First-principles data

At the PBEsol+SOC level, Ni3Co (space group P-6m2, #187) (biaxially strained by +1.5% in the (0001) plane) shows a maximum local spin moment of 1.714 μ_B and a max. abs. orbital moment on a single atom of 0.075 μ_B. Measurements on unstrained Ni3Co (alloy, Fm-3m) find an ordered moment of 1.9 μB (for Co, neutron diffuse scattering). According to GGA-PBEsol, Fe2CuSrF8 (space group Cmmm, #65) has a maximum local spin moment of 3.842 μ_B. According to GGA-PBE, Mn11VB2C2 (space group Amm2, #38) has a maximum local spin moment of 1.820 μ_B. According to HSE06 hybrid DFT, NiO2 (space group P42/mnm) has a maximum local spin moment of 0.010 μ_B.